DFT results

crystal	symmetry	case	theory	remark	bulk modulus [GPa]	expt.
SnGe3	P-4m2	-	SevenNet-l3i5 (machine-learned potential)	-	56	-
InScN$_{2}$	Imma, no. 74	-	MACE-MPA-0+D3(BJ) (machine-learned potential)	-	193	-
trigonal tellurium	-	-	PET-OMat-S (machine-learned potential)	-	25	bulk modulus 23.02 GPa (hexagonal)
TaNbC2	C2/c	-	PET-OMAD-S (machine-learned potential)	-	291	-
PdMn$_{3}$N antiperovskite	-	-	DFT (PBE)	not the ground state	154	-
Cd$_{2}$SeTe	R3m, no. 160	on the lattice of Hg2SeTe	DFT-LDA	-	46	-
rhodium (Rh)	-	-	r2SCAN meta-GGA	-	285	bulk modulus 270.4 GPa (measurement temperature between 1 and 300 K)
Al$_{2}$PdAg	Fm$\bar{3}$m, no. 225	-	PET-OMAD-S (machine-learned potential)	-	128	-
GaInN$_{2}$	P3m1, no. 156	-	PET-OMAD-S (machine-learned potential)	-	150	-
Al$_{2}$CuPtCo$_{2}$	P$\bar{4}$m2, no. 115	-	EAM (force field)	doubtful: it relaxed to a cell whose proportions differ from the given one's by over 8%	106	-
Sr2ZrSnO6	P4mm	-	rigid-ion Morse (force field)	-	168	-
scandium nitride (ScN)	P6$_{3}$mc, no. 186	on the lattice of InN	DFT-LDA	-	107	ScN (Fm-3m): bulk modulus 221 GPa (powder, synchrotron XRD in a diamond anvil cell to 53.9 GPa)